Relaxed structures from a DFT study of Si (Fd-3m) with Cd on 0.781% of the Si sites (3.9×10²⁰ cm⁻³); periodic array of neutral dopants, at the undoped r2SCAN lattice

They can include metastable forms, forms that only their symmetry keeps from distorting, and reference structures, such as a clean host or a free molecule. Many lattices were held, and may come from another functional.

A doped cell (1 Cd and 127 Si atoms, net moment 1.1 μB), relaxed in r2SCAN on the undoped crystal's lattice:
128
Lattice="0 10.8887 10.8887 10.8887 0 10.8887 10.8887 10.8887 0" pbc="T T T"
Si 0.664 0.684 0.698
Si 3.399 3.42 0.698
Si 6.124 6.125 0.68
Si 8.847 8.848 0.68
Si 3.403 0.681 3.404
Si 0.682 3.401 3.402
Si 6.124 3.402 3.403
Si 3.405 6.125 3.403
Si 8.847 6.125 3.403
Si 6.124 8.848 3.403
Si 11.57 8.848 3.403
Si 8.847 11.567 3.403
Si 4.764 4.764 4.763
Si 7.485 7.487 4.765
Si 10.207 10.208 4.763
Si 12.931 12.93 4.765
Si 6.125 0.681 6.124
Si 3.403 3.403 6.124
Si 8.847 3.402 6.126
Si 0.682 6.125 6.126
Si 6.124 6.125 6.126
Si 11.57 6.125 6.126
Si 3.399 8.83 6.108
Si 8.847 8.848 6.126
Si 14.291 8.847 6.124
Si 6.142 11.573 6.108
Si 11.569 11.569 6.124
Si 8.846 14.29 6.126
Si 7.487 4.764 7.486
Si 4.762 7.486 7.488
Si 10.207 7.485 7.486
Si 7.486 10.21 7.488
Si 12.93 10.208 7.486
Si 10.209 12.93 7.487
Si 15.653 12.931 7.486
Si 12.931 15.651 7.487
Si 8.846 0.681 8.847
Si 6.125 3.403 8.847
Si 3.403 6.124 8.847
Si 8.847 6.125 8.845
Si 14.291 6.126 8.847
Si 0.664 8.83 8.844
Si 11.569 8.847 8.847
Si 17.014 8.847 8.847
Cd 3.403 11.569 8.847
Si 8.848 11.569 8.847
Si 14.291 11.569 8.847
Si 6.142 14.308 8.844
Si 11.569 14.292 8.847
Si 8.847 17.014 8.85
Si 11.552 3.42 8.85
Si 6.142 8.83 8.85
Si 10.196 4.776 10.208
Si 7.498 7.473 10.208
Si 12.931 7.487 10.208
Si 10.209 10.209 10.208
Si 15.653 10.208 10.208
Si 7.486 12.928 10.206
Si 12.93 12.931 10.208
Si 18.373 12.93 10.208
Si 10.207 15.653 10.208
Si 15.652 15.651 10.208
Si 12.932 18.374 10.206
Si 4.855 10.117 10.299
Si 8.848 3.401 11.568
Si 6.123 6.125 11.568
Si 11.571 6.124 11.568
Si 3.406 8.83 11.586
Si 8.846 8.849 11.568
Si 14.292 8.847 11.57
Si 6.142 11.566 11.586
Si 11.569 11.569 11.57
Si 17.014 11.569 11.57
Si 8.847 14.29 11.568
Si 14.291 14.292 11.57
Si 11.57 17.013 11.568
Si 12.931 4.776 12.943
Si 10.209 7.487 12.93
Si 15.652 7.485 12.931
Si 7.498 10.209 12.943
Si 12.931 10.209 12.929
Si 18.375 10.208 12.931
Si 4.762 12.928 12.931
Si 10.207 12.93 12.931
Si 15.652 12.93 12.929
Si 21.084 12.93 12.943
Si 7.485 15.652 12.929
Si 12.93 15.653 12.931
Si 18.374 15.652 12.93
Si 10.209 18.376 12.929
Si 15.652 18.362 12.943
Si 12.932 21.099 12.931
Si 8.847 6.125 14.291
Si 6.123 8.849 14.291
Si 11.571 8.849 14.292
Si 8.847 11.572 14.291
Si 14.291 11.569 14.29
Si 11.57 14.29 14.291
Si 17.012 14.29 14.292
Si 14.289 17.014 14.291
Si 12.931 7.473 15.64
Si 10.196 10.209 15.64
Si 18.387 12.93 15.64
Si 15.652 15.665 15.64
Si 15.65 10.21 15.652
Si 7.487 12.93 15.652
Si 12.932 12.928 15.652
Si 10.209 15.652 15.653
Si 21.098 15.652 15.653
Si 12.93 18.374 15.652
Si 18.374 18.375 15.653
Si 15.652 21.097 15.654
Si 8.848 8.849 17.015
Si 11.552 11.566 16.997
Si 14.295 14.308 16.997
Si 17.012 17.013 17.015
Si 12.839 10.117 18.284
Si 15.743 13.021 18.284
Si 10.208 12.928 18.377
Si 12.932 15.653 18.377
Si 18.387 15.665 18.375
Si 15.652 18.376 18.375
Si 21.084 18.362 18.375
Si 18.373 21.097 18.375
Si 15.65 15.653 21.095
Si 18.375 18.374 21.097
Si 21.096 21.099 21.095
Si 12.839 13.021 21.188
